HSE06 predicts that ordered PbSe0.75S0.25 in Pm-3m has a calculated band gap of 0.81 eV.

PBE predicts that Zr2CSi in Pmmn has a formation energy of -0.69 eV per atom.

SCC-DFTB (tight binding) predicts that R8 Si in R-3 (+0.5% strain applied along the [0001] axis) (remark: without LO-TO splitting) has a highest zone-center phonon frequency of 484 cm⁻¹. Experimentally, unstrained Si (diamond cubic, Fd-3m) has a highest zone-centre phonon of 520 cm⁻¹ (single crystal, micro-Raman).

PBEsol gives anti-Ruddlesden-Popper Na4OI2 a lattice constant a of 4.634 Å, a lattice constant c of 15.88 Å, a density of 3.525 g/cm³ and a mean distance to the nearest neighbour of 2.560 Å. When it is measured, a = 4.655, c = 15.94 Å (anti-K2NiF4 type).

r2SCAN gives Ti2PbSrO6 in Pmm2 (remark: doubtful: it includes the strain energy of another functional's geometry) a formation energy of -3.04 eV per atom.

revPBE predicts that In2Ga3P4As in Imm2 has a mean electron effective mass of 0.07 electron masses.

PET-OMAD-S (machine-learned potential) predicts that theta-Al2O3 (+0.5% strain applied along the [010] axis) has a lowest optical phonon at the zone centre (negative if imaginary) of 193.0 cm⁻¹.

PBE predicts that HfZr3O8 in C2/c has a formation energy of -3.45 eV per atom.

MACE-MPA-0 (machine-learned potential) gives ordered Mg0.2Hg0.8O in R3m a volume of 17.2 Å³ per atom.

SevenNet-l3i5 (machine-learned potential) gives Sn3STe2 in P-3m1 a bulk modulus of 44 GPa.

PBEsol predicts that a 2D slab of GeAsSe (+2% in-plane biaxial strain) has a mean distance to the nearest neighbour of 2.410 Å, a height between the outermost atoms of 3.374 Å, a shortest distance from Se to its first shell of neighbours of 2.376 Å and a longest distance from Se to its first shell of neighbours of 2.394 Å.

LDA gives In2Sc2YN5 in R3m ((0001) biaxial strain, ε = +2.4%) a lattice constant a of 3.335 Å, a lattice constant c of 38.85 Å, a density of 6.369 g/cm³, a mean distance to the nearest neighbour of 2.302 Å, a shortest distance from In to its first shell of neighbours of 2.321 Å and a longest distance from In to its first shell of neighbours of 2.347 Å.